C12H4B2Br2Cl4 (C2/c): theory against experiment

Volume: calculated: r2SCAN+rVV10 14.55 Å³/atom | measured: 15.10 Å³/atom (173 K, diffraction)